Crystal	Space group	Case	Theory	Remark	Result	experiment
Ni2Au	C2/m	-	GGA-PBE	-	D(E) averaged from about 0.2 eV below to about 0.2 eV above EF 1.548 states/eV per atom; spin polarisation in the vicinity of the Fermi level -75.08 %; maximum spin magnetic moment on a single atom 0.714 μ_B	-
Si2GeN4	P1	Sb substituting for Ge (site 2 of 4), 1 in 4	PBE+D3(BJ)	doubtful: it includes the strain energy of another functional's geometry	energy of substitution 4.27 eV	-
MoSi2-type FeAl2	I4/mmm	-	GGA-PBEsol	-	cell length a 2.971 Å; c-axis lattice parameter 8.478 Å	a = 3.031, c = 8.496 Å (powder XRD)
In4GaAs2Sb3	Cm	-	r²SCAN	-	cell length a 14.73 Å; cell parameter along the b axis 4.439 Å; c-axis lattice parameter 10.94 Å	-
MgZnTe2	P3m1	(11-20) surface, 4.5 Å film	r²SCAN+rVV10	-	valence band maximum below the vacuum level 6.07 eV	-
(11-20) NaSbSSe surface	R3m	10.2 Å film	r²SCAN	-	EA 3.59 eV	-
zirconium monotelluride (ZrTe)	P-6m2	(11-20) slab, 3.8 Å film	GGA-PBE	-	calculated bandgap energy 0.00 eV	-
(110) 3C-carborundum surface	F-43m	9.3 Å film, hydrogen-capped	HSE06@PBE	-	valence band maximum below the vacuum level 5.68 eV	-
Fe2CoAl	P4/mmm	neutral iron vacancy, 32-atom cell, from the pure elements	SevenNet-0 (machine-learned potential)	-	E_form 1.26 eV	-
(110) zinc-blende gallium(III) antimonide surface	-	8.8 Å film	PW91	-	EA 3.86 eV	electron affinity 4.06 eV (single crystal, (110) face, photoelectric threshold minus gap)
Co2AsI	P-6m2	(11-20) surface, 7.2 Å film	GGA-PBE	-	D(E) averaged from about 0.2 eV below to about 0.2 eV above EF 1.214 states/eV per atom	-
(100) ordered Hf0.5Ti0.5O2 surface	Pmma	5.8 Å film	WC	doubtful: it includes the strain energy of another functional's geometry	surface energy σ 1.00 J m-2	-
SnPbSTe	R3m	(11-20) surface, 8.8 Å film	MACE-MPA-0 (machine-learned potential)	-	surface energy σ 0.16 J m-2	-
(001) rock-salt magnesium monosulfide surface	-	10.4 Å film	r²SCAN	-	EA 2.24 eV	-
(010) In4NPAs2 surface	Cm	6.2 Å film	GGA-PBE	-	calculated bandgap energy 0.64 eV	-
TiMoS2Se2	P3m1	Sb substituting for Ti, 1 in 4	PBE+D3(BJ)	-	D(E) averaged from about 0.4 eV below to about 0.4 eV above EF 0.317 states/eV per atom	-
InAlPSb	P3m1	-	GGA-PBEsol	-	calculated E_LUMO − E_HOMO 0.035 eV	-
3R-niobium(IV) sulfide	-	sheet, 1 layer	rev-vdW-DF2	-	D(E) averaged from about 0.2 eV below to about 0.2 eV above EF 0.886 states/eV per atom	-
spinel GeFe2O4	-	-	CHGNet 0.3.0 (machine-learned potential)	-	volume per atom 11.1 Å³/atom	volume 10.63 Å³/atom (diffraction)
FeCo8Se6S2	I4/mmm	-	GGA-PBEsol	-	formation energy -0.39 eV/atom	-
manganese monotelluride (MnTe)	P6_3/mmc	(11-20) slab, 8.1 Å film	GGA-PBEsol	-	magnetization M 1.50 μ_B/atom	-
ZrTaC2	R-3m	(11-20) surface, 6.4 Å film	GGA-PBEsol	-	average nearest-neighbor distance ⟨dNN⟩ 2.118 Å; z_max − z_min of the slab's atomic positions 4.740 Å; shortest interatomic distance 2.044 Å	-
TiNbCo3Al3	R-3m	Ni substituting for Co, 1 in 12	PET-OMat-S (machine-learned potential)	-	energy of substitution -0.26 eV	-
NiAs-type NiTe	P63/mmc	(10-10) surface, 13.8 Å film	WC	-	D(E) averaged from about 0.2 eV below to about 0.2 eV above EF 0.668 states/eV per atom	-